Simulation summary

Crystal  Space group  System  Theory  Remark  Result  expt.
MgO  -  +2.4% (001) biaxial strain  DFT-PBE  -  V/N 9.9 Å^3/atom  unstrained MgO (Fm-3m): volume = 9.34 Å³/atom (diffraction)
ScAlO₃  R32, no. 155  -  SevenNet-l3i5 (machine-learned potential)  -  heat of formation -3.19 eV per atom  -
Mn4ZnO8  C2/m  -  RPBE  doubtful: it includes the strain energy of another functional's geometry  heat of formation -1.41 eV per atom  -
WTiS₄  Imma, no. 74  at a pressure of 15 GPa  DFT-r2SCAN  -  maximum distance from S to its first-shell neighbors 2.373 Å; volumetric strain -14.87 %  -
Ta₂O₅  I4/mmm, no. 139  -  CHGNet 0.3.0+D3(BJ) (machine-learned potential)  -  V/N 19.0 Å^3/atom  Ta2O5 (Pmmm): volume = 12.73 Å³/atom (diffraction)
Ti₄GeSi₇  C2, no. 5  +3% [001] uniaxial strain  DFT-r2SCAN  -  V/N 14.5 Å^3/atom  -
Ge₂Si₃  Cm, no. 8  -2% (010) biaxial strain  DFT-PBEsol  -  maximum distance from Si to its first-shell neighbors 2.392 Å; strain perpendicular to the (010) plane 1.134 %  -
TiSn₂S₆  P-3m1, no. 164  -  DFT (LDA)  -  effective mass of electrons 0.86 mₑ  -
SrInBi  P6₃/mmc, no. 194  -  PET-OMAD-S (machine-learned potential)  -  V/N 31.9 Å^3/atom  -
CuPt-ordered In₂PAs  -  -  PBE+D4  doubtful  elastic stiffness c44 23.90 GPa; ν (Hill average) 0.301; Vickers hardness HV from an empirical formula 4.015 GPa; longitudinal acoustic velocity (polycrystalline average) 4.274 km/s; polycrystalline shear wave velocity 2.281 km/s; θD from elastic constants 252.1 K  -
cubic BaTiO₃  -  at 4 GPa, starting from the I4/mcm structure  SevenNet-0 (machine-learned potential)  -  GH 104.3 GPa; E_VRH 261.5 GPa; elastic stiffness c11 303.6 GPa; elastic stiffness c12 113.4 GPa; elastic stiffness c44 110.9 GPa; H − H(Pm-3m) 0.00 meV atom⁻¹  BaTiO3 (cubic, Pm-3m) at ambient pressure: Young's modulus = 120 GPa (ceramic, above Tc), C11 = 214 GPa, C12 = 140 GPa, C44 = 108 GPa (single crystal, paraelectric phase); BaTiO3 (tetragonal, P4mm) at ambient pressure: shear modulus = 67 GPa (293 K, polycrystal average from single-crystal data)
Mo₄Re  C2/m, no. 12  -1% (001) biaxial strain  DFT-PBEsol  -  N(E) within ~0.2 eV of EF 0.810 states/eV per atom; half-trace of the in-plane stress tensor (compression negative) -4.849 GPa  -